When the (100) surface plane of LaSbTe (P4/nmm) (10.9 Å thin film) is calculated with GGA-PBE, the theoretical band gap Eg is 0.00 eV.
When the (11-20) surface plane of In3P2As (P3m1) (4.3 Å thin film) is calculated with GGA-PBE, the theoretical band gap Eg is 1.73 eV.
We ran WC on LiBiO3 (R-3c) and found that its theoretical band gap Eg is 0.38 eV. Measurements on LiBiO3 (Pccn) find a band gap of 1.63 eV.
When RbBiF4 (R-3m) is calculated with GGA-PBEsol, the theoretical band gap Eg is 4.65 eV.
We ran HSE06@PBE on Cd3SeTe2 (Imm2) and found that its theoretical band gap Eg is 1.16 eV.
We ran HSE on the (10-10) surface plane of wurtzite BN (4.4 Å thin film) and found that its theoretical band gap Eg is 5.53 eV. In experiments on bulk BN (hexagonal, P63/mmc), the band gap is 6.4 eV (approximate).
When the (11-20) surface of InGaAsBi (R3m) (4.4 Å film) is calculated with GGA-PBEsol, the theoretical band gap Eg is 1.03 eV.
When chalcopyrite AgGaSe2 is calculated with PBE0@PBE, the theoretical band gap Eg is 1.96 eV. In experiments on it, the band gap is 1.8 eV (powder, optical band gap).
When vacancy-ordered double perovskite Rb2TeCl6 is calculated with HSE06@PBE, the theoretical band gap Eg is 3.43 eV. As measured, it has an optical gap of 2.38 eV (300 K, diffuse reflectance).
We ran r2SCAN+D3(BJ) on a two-dimensional crystal of TaSSe (P21/m) (1-layer slab) and found that its theoretical band gap Eg is 0.00 eV. Experiment gives bulk TaSSe (phase not stated) a band gap of 0 eV (a metal, no gap).
We ran HSE on GeO2 (P43212) and found that its theoretical band gap Eg is 5.12 eV. In experiments on GeO2 (rutile, P42/mnm), the band gap is 4.68 eV.
We ran HSE on Sb4Se3Te3 (Pm) (remark: doubtful: the k-points may have missed a band edge, or a crossing of bands) and found that its theoretical band gap Eg is 0.82 eV. Experimentally, Sb2Se1.5Te1.5 (alloy) has an optical gap of 0.09 eV (optical properties).